DFT results

compound  symmetry  theory  mean atomic volume [Å³/atom]  expt.
Co7LiCu4  Pmm2  SevenNet-0 (machine-learned potential)  11.2  -
C3S  I4/mcm, No. 140  MACE-MPA-0 (machine-learned potential)  12.7  Ca3SiO5 (Cm): volume = 13.36 Å³/atom (diffraction)
arsenic monoselenide  P2₁/c, No. 14  rev-vdW-DF2  26.0  volume = 26.61 Å³/atom (diffraction)
ScPd₆Te  P4/mmm, No. 123  PET-OMat-S (machine-learned potential)  16.6  -